Calculated properties

r²SCAN+U predicts that molybdenum tetrafluoride in Fdd2, #43 has a volume per atom of 14.2 Å³ per atom.
r2SCAN predicts that disilicon tritelluride in C2, #5 has a volume per atom of 34.5 Å³ per atom.
r²SCAN+rVV10 predicts that YAsO3 in C2/c has a volume per atom of 13.7 Å³ per atom.
vdW-DF3-opt2 gives La4S2Br3 in P-3m1, #164 a volume per atom of 28.3 Å³ per atom.
r2SCAN gives WReB4 in Pmm2, #25 a volume per atom of 9.3 Å³ per atom.
r2SCAN predicts that Ti6Fe7 in R-3, #148 has a volume per atom of 12.6 Å³ per atom.
r²SCAN+rVV10 predicts that Sc2Zr3Te6 in P-31m, #162 has a volume per atom of 26.7 Å³ per atom.
r2SCAN predicts that ordered Cs0.5Rb0.5Bi in P212121, #19 has a volume per atom of 49.1 Å³ per atom.
r2SCAN predicts that gadolinium metaborate in Cc, #9 has a volume per atom of 13.9 Å³ per atom. As measured, GdB3O6 (C2/c) has a volume of 9.81 Å³/atom (diffraction).
r²SCAN+rVV10 predicts that 1T-tin(IV) selenide in P-3m1, #164 has a volume per atom of 26.3 Å³ per atom. In the lab, it shows a volume of 25.74 Å³/atom (diffraction).
r2SCAN predicts that lithium peroxide in Pbca, #61 has a volume per atom of 8.6 Å³ per atom. Experimentally, Li2O2 (P63/mmc) has a volume of 8.37 Å³/atom (diffraction).
r2SCAN predicts that NaVO3 in R3c has a volume per atom of 10.7 Å³ per atom. Measurements on NaVO3 (Cc) find a volume of 13.74 Å³/atom (diffraction).
r²SCAN+rVV10 predicts that Zr2Ru4SnGe in P4/mmm, #123 has a volume per atom of 15.8 Å³ per atom.
r2SCAN gives ordered Hf0.5Zr0.5O2 in P-4m2, #115 a volume per atom of 11.1 Å³ per atom.
r²SCAN+rVV10 predicts that CsNaGa2Sb7As in Pmn21, #31 has a volume per atom of 31.9 Å³ per atom.
r2SCAN predicts that KBa2CrNbReO9 in P63mc, #186 has a volume per atom of 13.3 Å³ per atom.
r2SCAN predicts that DyTaB4 in P6/mmm, #191 has a volume per atom of 10.3 Å³ per atom.
PBEsol gives LiY2AlB8 in Amm2 a volume per atom of 9.9 Å³ per atom.
HSEsol predicts that chalcopyrite CuBSe2 in I-42d has a volume per atom of 16.5 Å³ per atom.
r²SCANh predicts that BeCN2 in I-42d, #122 has a volume per atom of 9.4 Å³ per atom.
r2SCAN gives CdGa4ON4 in P3m1, #156 a volume per atom of 12.1 Å³ per atom.
r2SCAN gives FeO2 in I41/amd a volume per atom of 11.2 Å³ per atom. When FeO2 (P1) is measured, the volume is 14.21 Å³/atom (diffraction).
r²SCAN+rVV10 predicts that Rb12Th6Se19 in Cm, #8 has a volume per atom of 34.6 Å³ per atom.
r2SCAN predicts that Mo2SiAs in P-6m2, #187 has a volume per atom of 15.5 Å³ per atom.